| crystal | symmetry | system | functional | remark | result | measured |
|---|---|---|---|---|---|---|
| Co3Cu3Sn2 | R-3m | - | GGA-PBEsol | - | density of states within about 0.2 eV of the Fermi level 1.049 states/eV per atom; spin polarisation near the Fermi level -60.95 %; largest spin moment on one atom 1.567 μB | - |
| Ta₂O₅ | Cmmm, #65 | - | r²SCAN | - | hole mass (harmonic mean over directions) 2.128 m_e | - |
| RuO₄ | P4̄3n, #218 | pressure: 0.5 GPa | LDA | - | calculated band gap 2.3 eV | - |
| MgGePb₂N₄ | Aem2, #39 | - | optB88-vdW | - | energy of formation 0.1 eV per atom | - |
| Hf2ZrCN2 | Imm2 | - | r2SCAN+rVV10 | doubtful: it includes the strain energy of another functional's geometry | energy of formation -1.8 eV per atom | - |
| In2PSb | P-4m2 | - | PET-OMAD-S (machine-learned potential) | - | shear modulus (Hill average) 22.99 GPa; Young's modulus (Hill average) 60.00 GPa; elastic constant C11 90.10 GPa; elastic constant C12 23.12 GPa; elastic constant C13 40.52 GPa; elastic constant C33 72.13 GPa | - |
| SnGe₃Si₂N₈ | Pm, #6 | - | MACE-MPA-0+D3(BJ) (machine-learned potential) | - | bulk modulus 171 GPa | - |
| InGa₂AlO₆ | R3, #146 | - | MACE-MPA-0 (machine-learned potential) | without LO-TO splitting | top optical phonon 644 cm⁻¹ | - |
| 4H-Ge | P63/mmc | +1.5% biaxial strain in the (10-10) plane | GGA-PBEsol | - | energy relative to the unstrained cell 4.878 meV/atom; mean in-plane stress, positive in tension 2.212 GPa | - |
| ordered In₀.₅Ga₂.₅P₂ | R3m, #160 | - | LDA | - | volume 21 Å³ per atom | - |
| TaPt2Te6 | C2/m | - | r2SCAN+D3(BJ) | - | energy of formation -0.3 eV per atom | - |
| cubic BaTiO3 | Pm-3m | +1.5% biaxial strain in the (110) plane | CHGNet 0.3.0 (machine-learned potential) | - | volume 13 Å³ per atom | unstrained BaTiO3 (Pm-3m): volume 13.14 Å³/atom (298 K, diffraction) |